InGeSb (Cm, No. 8), same cell size and shape as InSnSb / DFT-LDA / theoretical energy gap 0.00 eV
Co4Pd3Ni3 (P3m1, No. 156), ε = +2% along [11-20], all other strain components zero / HISS / theoretical energy gap 0.00 eV
W3VSe3Te5 (P3m1, No. 156) / HSE06 hybrid DFT / theoretical energy gap 0.00 eV
Zr2NbB6 (R-3m, No. 166) / DFT-LDA / theoretical energy gap 0.00 eV
Mg2CdTe3 (I4/mmm, No. 139) / DFT-LDA / theoretical energy gap 0.00 eV
BaCaAl4O8 (Pm), -1.5% biaxial strain in the (100) plane / EV93 / theoretical energy gap 4.89 eV
Cu2NiSn (P4/mmm, No. 123), -4.5% axial strain in the [110] direction / rev-vdW-DF2 / theoretical energy gap 0.00 eV
ilmenite-type MgGeO3 (R-3, No. 148), +1% axial strain in the [0001] direction / DD-r2SCANH / theoretical energy gap 7.51 eV [experiment: unstrained MgGeO3 (Pbca): optical gap = 5.68 eV (polycrystal, 295 K, diffuse reflectance)]
C6H6BrN (P21/m), at 1.5 GPa / HSE06+D3(BJ) / theoretical energy gap 4.72 eV
PbSnZnTe3 (I4mm) / r2SCAN meta-GGA / theoretical energy gap 0.00 eV
CsKTeSe (P3m1, No. 156), +2.4% axial strain in the [11-20] direction / SCAN / theoretical energy gap 0.94 eV
SrCuSeF (P4/nmm, No. 129) / PBEsol+U / theoretical energy gap 1.73 eV [experiment: SrCuSeF (P4/nmm): optical gap = 2.8 eV (at an unstated temperature, by optical transmission, on a film)]